formula, symmetry, case, method, result, measured
Ti2La3Ge4N11, Pc, -, DFT-r2SCAN, shear modulus 54 GPa; Young's modulus 136 GPa, -
RhTe, P4/nmm, -, vdW-DF-cx, volume 23 Å³/atom, RhTe (P63/mmc): volume = 19.51 Å³/atom (diffraction)
BaSn2Sb2 (barium tin antimonide), R-3m, -, r²SCAN+rVV10, shear modulus 27 GPa; Young's modulus 66 GPa, -
AgCuAuNbTe4, P3m1, temperature: 300, "Boltzmann equation in PET-MAD, on a structure that the potential relaxed and DFT didn't", "mean lattice thermal conductivity at 300 K by the Boltzmann equation in a learned potential 1.61 W/(m K); lattice thermal conductivity in its best direction at 300 K by the Boltzmann equation in a learned potential 1.63 W/(m K); lattice thermal conductivity in its worst direction at 300 K by the Boltzmann equation in a learned potential 1.57 W/(m K); ratio of the best direction's lattice thermal conductivity to the worst's at 300 K by the Boltzmann equation in a learned potential 1.03; mean lattice thermal conductivity with one isotope of each element at 300 K by the Boltzmann equation in a learned potential 1.62 W/(m K); mean width of the phonons, as a share of their frequency, at 300 K by the Boltzmann equation in a learned potential 2.48 %", -
MoB2S4, P3m1, -, r²SCAN+rVV10, calculated band gap 1.4 eV, -
ilmenite-type nickel titanate, -, -, DFT-r2SCAN, largest atomic moment 1.62 μB; magnetisation 0.00 T; lead of parallel spins over the best other order -5 meV per magnetic atom, "ordered moment = 2.25 μB (for Ni), saturation moment per atom = 0.446 μB (in a saturating field, 1.5 K, pulsed-field magnetisation)"
Si3B4O12, I-43d, temperature: 300, DFT-r2SCAN, lattice thermal conductivity in its best direction at 300 K by the Boltzmann equation in r2SCAN 1.21 W/(m K); mean lattice thermal conductivity with one isotope of each element at 300 K by the Boltzmann equation in r2SCAN 1.22 W/(m K); share of the heat-carrying phonons' scattering that is by four-phonon collisions at 300 K by the Boltzmann equation in r2SCAN 42.2 %; free path beyond which half of the heat is carried at 300 K by the Boltzmann equation in r2SCAN 2.4 nm; lattice thermal conductivity along a at 300 K by the Boltzmann equation in r2SCAN 1.21 W/(m K); lattice thermal conductivity along b at 300 K by the Boltzmann equation in r2SCAN 1.21 W/(m K), -
BaTaO3, Pm-3m, -, DFT-r2SCAN, shear modulus 100 GPa; Young's modulus 257 GPa, -